Simulation summary

crystal; space group; system; method; remark; volume [Å³/atom]; measured
Al2RhRu; P4/mmm, No. 123; uniaxial strain ε = -2% along [110]; MACE-MPA-0 (machine-learned potential); -; 13; -
IrMg3; P63/mmc, No. 194; -; PET-OMAD-S (machine-learned potential); -; 17; volume 18.43 Å³/atom (diffraction)
FeLaSi; P4/nmm, No. 129; uniaxial strain ε = -3% along [001]; DFT-PBEsol; -; 19; -
MnHgTe2; R3m, No. 160; -; PET-OMat-S (machine-learned potential); not the ground state; 34; -